Fe2Co4InSi (space group R-3m), +2% biaxial strain in the (0001) plane / GGA-PBE (remark: doubtful) / density of states within about 0.2 eV of the Fermi level 0.389 states/eV per atom / spin polarisation near the Fermi level -3.39 %
ZrO2 (space group P42/nmc), -2% biaxial strain in the (110) plane / GGA-PBEsol / lattice constant a 3.566 Å / lattice constant c 5.072 Å / density 6.346 g/cm³ / mean distance to the nearest neighbour 2.078 Å / shortest distance from Zr to its first shell of neighbours 2.078 Å / longest distance from Zr to its first shell of neighbours 2.078 Å; vs experimental value: unstrained ZrO2 (tetragonal, P42/nmc): a = 5.11 Å (face-centred fluorite-type cell), density = 6.1 g/cm³ (high-temperature form)
HgO3Pb (space group Cmcm) / GGA-PBE (remark: doubtful: it includes the strain energy of another functional's geometry) / formation energy -0.53 eV per atom
double perovskite Ba2MoO6Zn / HSE06@PBE / computed smallest direct gap 4.215 eV
HfSiC2 (space group P3m1), P3m1 order with 12% unlike pairs / LDA (remark: doubtful: it includes the strain energy of another functional's geometry) / energy relative to the P3m1 order with 25% unlike pairs -32.03 meV/atom
hafnium titanate (space group P6_3), keeping the GeTiO4 lattice / PBE+U / computed smallest direct gap 4.820 eV
FeSi-type AlPt / PW91 / density of states within about 0.2 eV of the Fermi level 0.180 states/eV per atom
AlLi2Pd (space group F-43m), keeping the Li2AgAl lattice / LAK / density of states within about 0.2 eV of the Fermi level 0.382 states/eV per atom / mean Fermi velocity 8.590 10⁵ m/s
I2N2Pd3Y (space group Cc), -4.5% equibiaxial strain in (001), other strain components zero / GGA-PBE / density of states within about 0.4 eV of the Fermi level 0.442 states/eV per atom / energy relative to the unstrained cell 24.59 meV/atom / mean in-plane stress, positive in tension -4.043 GPa
chalcopyrite MgSiAs2 (space group I-42d) / HSE06@PBE / computed smallest direct gap 1.749 eV; vs experimental value: band gap = 1.83 eV
diphosphorus triselenide (space group P2_1/c) / PBE+D3 / formation energy -0.04 eV per atom
AlSb (space group F-43m), +1.2% biaxial strain in the (111) plane / PET-OMAD-S (machine-learned potential) / volume 29.7 Å³ per atom; vs experimental value: unstrained AlSb (F-43m): volume = 28.86 Å³/atom (diffraction)
Ag5Sn2Zr (space group Pmm2) / vdW-DF-C09 / density of states within about 0.2 eV of the Fermi level 0.440 states/eV per atom
Al2BiGa3N6 (space group P3m1) / GGA-PBE / volume 12.6 Å³ per atom
Al2PAs (space group Pmn21) / HSE / computed band gap 2.40 eV
ZrNbO4 (space group P21212) / r²SCAN / volume 12.2 Å³ per atom
WNbAl10 (space group P312) / rev-vdW-DF2 (remark: doubtful) / density of states within about 0.4 eV of the Fermi level 0.294 states/eV per atom
boron arsenide, 2D form / r²SCAN+D3(BJ) (remark: without LO-TO splitting) / highest zone-center phonon 844 cm⁻¹
HfO4Sn (space group Cmmm), uniaxially strained by +1% along [001] / GGA-PBE / volume 12.7 Å³ per atom
In6P2NAs3 (space group P31m) / MACE-MPA-0 (machine-learned potential) (remark: without LO-TO splitting) / highest zone-center phonon 426 cm⁻¹
AlBi2Ga2N5 (space group I-4m2) / r²SCAN / formation energy 0.01 eV per atom
S5Ta2 (space group C2/m) / LDA (remark: doubtful: it includes the strain energy of another functional's geometry) / formation energy -0.72 eV per atom
AgMo3 (space group Pm-3m) / GGA-PBEsol / lowest optical phonon at the zone centre (negative if imaginary) 156.3 cm⁻¹
tantalum phosphide (space group P-6m2) / PET-OMAD-S (machine-learned potential) / volume 15.5 Å³ per atom
HfOS (space group P213) / GGA-PBE / volume 15.4 Å³ per atom
AuInMnZr (space group P4mm), (110)-plane biaxial strain: +2% / GGA-PBE / magnetic moment 0.74 μB per atom
AgCuIn2 (space group Pmm2) / PET-MAD-S 1.6 (machine-learned potential) / bulk modulus 66 GPa
Pb5STe4 (space group I4/mmm) / GGA-PBE / formation energy -0.41 eV per atom
ferroelectric lithium tantalate (space group R3c) / r²SCAN / volume 10.5 Å³ per atom; vs experimental value: volume = 10.56 Å³/atom (diffraction)
Hg6ZnSeTe6 (space group R3m), +2% biaxial strain in the (0001) plane, other dimensions held / Stillinger-Weber (force field) / energy relative to the unstrained cell 8.243 meV/atom / mean in-plane stress, positive in tension 1.980 GPa
calcium carbonate (space group Pnma) / GGA-PBE / lattice constant a 6.668 Å / lattice constant b 8.522 Å / lattice constant c 4.543 Å / density 2.575 g/cm³ / mean distance to the nearest neighbour 1.515 Å / shortest distance from Ca to its first shell of neighbours 2.384 Å; vs experimental value: a = 7.15, b = 8.48, c = 4.13 Å (diffraction, on the paper's own axes), density = 2.95 g/cm³ (aragonite, from specific gravity)
HfN2Zr (space group P4/mmm) / GGA-PBE / density of states within about 0.2 eV of the Fermi level 0.309 states/eV per atom / mean Fermi velocity 10.07 10⁵ m/s